Simulation summary

[MACE-MPA-0 (machine-learned potential)] Cu2GeTe4Zn in Fmm2, No. 42: mean atomic volume = 28.4 Å3/atom
[HSE06] Ba3GeAlSn2 in Imm2, -4.5% uniaxial strain along [100]: mean atomic volume = 34.1 Å3/atom
[PET-OMat-S (machine-learned potential)] Cr3Pt5 in P4/mmm (remark: doubtful: it relaxed to a cell whose proportions differ from the given one's by over 8%): mean atomic volume = 14.0 Å3/atom
[r2SCAN] ordered Y2LiIn0.5Ga0.5 in R-3m, No. 166: mean atomic volume = 24.7 Å3/atom
[r2SCAN] AlMoNb2 in Pm-3m, No. 221: mean atomic volume = 16.9 Å3/atom
[GFN1-xTB (tight binding)] GaAl2PAs2 in Imm2, -2% biaxial strain in the (100) plane: mean atomic volume = 21.5 Å3/atom
[PBEsol] ordered Hg0.8Zn0.2Se0.2Te0.8 in I-4m2, No. 119, -2% biaxial strain in the (001) plane: mean atomic volume = 31.6 Å3/atom
[PET-OMat-S (machine-learned potential)] Pb2FeMoO6 in P4/mmm: mean atomic volume = 13.0 Å3/atom
[PBEsol] CHf2NNb2 in P3m1, No. 156: mean atomic volume = 14.5 Å3/atom
[PET-OMAD-S (machine-learned potential)] NaBaHgBi in F-43m: mean atomic volume = 32.2 Å3/atom
[r2SCAN] Cd5Be3S7Te in Cm, -2% uniaxial strain along [010]: mean atomic volume = 21.5 Å3/atom
[LDA] Cu2Ga2Sn in P-3m1, No. 164: mean atomic volume = 16.7 Å3/atom
[PBEsol] C2Cr4GaNi in P-6m2, No. 187, +0.75% uniaxial strain along [11-20]: mean atomic volume = 10.4 Å3/atom
[PET-OMAD-S (machine-learned potential)] SrLiAs in P63/mmc: mean atomic volume = 23.1 Å3/atom; vs measured: SrLiAs (Pnma): volume 23.13 Å³/atom (295 K, diffraction)
[PBEsol] C2Cr2MoTa in Pm, No. 6: mean atomic volume = 11.3 Å3/atom
[PET-OMat-S (machine-learned potential)] Co2GeTi in P42/mmc, No. 131: mean atomic volume = 12.7 Å3/atom
[r2SCAN] Pd2YZn3 in P6/mmm, No. 191: mean atomic volume = 16.9 Å3/atom
[WC] β-O2Pb: mean atomic volume = 14.1 Å3/atom; vs measured: volume 13.87 Å³/atom (diffraction)
[MACE-MPA-0+D3(BJ) (machine-learned potential)] Cd3S2Te in Cm, No. 8, P1 order: mean atomic volume = 28.3 Å3/atom
[r2SCAN] ordered GaP0.25As0.25Sb0.5 in Amm2, No. 38, at 1 GPa: mean atomic volume = 24.7 Å3/atom
[r2SCAN] Cd5NiO6 in P31m, No. 157: mean atomic volume = 15.5 Å3/atom
[vdW-DF3-opt2] Cs2NaP in P63/mmc, No. 194: mean atomic volume = 37.5 Å3/atom
[r2SCAN+D3(BJ)] S6Sn2Zr in P-31c, No. 163: mean atomic volume = 23.2 Å3/atom
[r2SCAN+rVV10] H4Si in C2/c, No. 15, at 2 GPa: mean atomic volume = 9.8 Å3/atom